Computed values

orthorhombic Rb₂As₃ (space group Fmmm, orthorhombic) by DFT-LDA (remark: doubtful: it includes the strain energy of another functional's geometry) => energy of formation -0.37 eV/atom
orthorhombic Nb₂TaP₃ (space group Amm2, orthorhombic) by DFT (PBE) (remark: doubtful) => energy of formation -1.01 eV/atom
orthorhombic NbZrO₄ (space group P2₁2₁2, orthorhombic) by MS2 (remark: doubtful: it includes the strain energy of another functional's geometry) => energy of formation -2.99 eV/atom
monoclinic MoWTaAsP₂ (space group Cm, monoclinic) by SCAN (remark: doubtful: it includes the strain energy of another functional's geometry) => energy of formation -0.47 eV/atom
spinel Al₂CdS₄ (space group Fd-3m, cubic) by DFT (r2SCAN) (remark: doubtful: it includes the strain energy of another functional's geometry) => energy of formation -1.16 eV/atom
monoclinic ScInO₃ (space group C2/m, monoclinic) by DFT (r2SCAN) (remark: doubtful: it includes the strain energy of another functional's geometry) => energy of formation -2.79 eV/atom
orthorhombic AlInSb₂ (space group Pmc2₁, orthorhombic) by TPSS (remark: doubtful: it includes the strain energy of another functional's geometry) => energy of formation -0.08 eV/atom
cubic CoRu (space group Pm-3m, cubic) by DFT (r2SCAN) (remark: doubtful: it includes the strain energy of another functional's geometry) => energy of formation 0.25 eV/atom
orthorhombic Ni₂Co₃Fe₅ (space group Cmmm, orthorhombic) by SevenNet-l3i5 (machine-learned potential) => energy of formation -0.09 eV/atom
PtZrSe4 (space group P-3m1) by DFT-LDA => energy of formation -0.89 eV/atom
NaTl-type ZnLi (space group Fd-3m, cubic) by DFT (PBEsol) => energy of formation -0.20 eV/atom
rhombohedral AlInS₃ (space group R-3c, rhombohedral) by PBE+D3(BJ) (remark: doubtful: it includes the strain energy of another functional's geometry) => energy of formation -0.85 eV/atom
rhombohedral InScN₂ (space group R-3m, rhombohedral) by AM05 (remark: doubtful: it includes the strain energy of another functional's geometry) => energy of formation -0.82 eV/atom
ScInS2Te (space group Imm2) by PET-OMat-S (machine-learned potential) => energy of formation -0.93 eV/atom
trigonal TiZrO₄ (space group P-3m1, trigonal) by DFT (PBE) (remark: doubtful: it includes the strain energy of another functional's geometry) => energy of formation -2.95 eV/atom; vs lab value: TiZrO4 (orthorhombic alpha-PbO2 type, disordered, Pbcn): formation enthalpy -2015 kJ/mol (powder, 298 K, oxide-melt solution calorimetry with tabulated oxide enthalpies)
rock salt SrO (space group Fm-3m, cubic) by DFT (r2SCAN) => energy of formation -3.01 eV/atom; vs lab value: formation enthalpy -141.1 kcal/mol (298 K)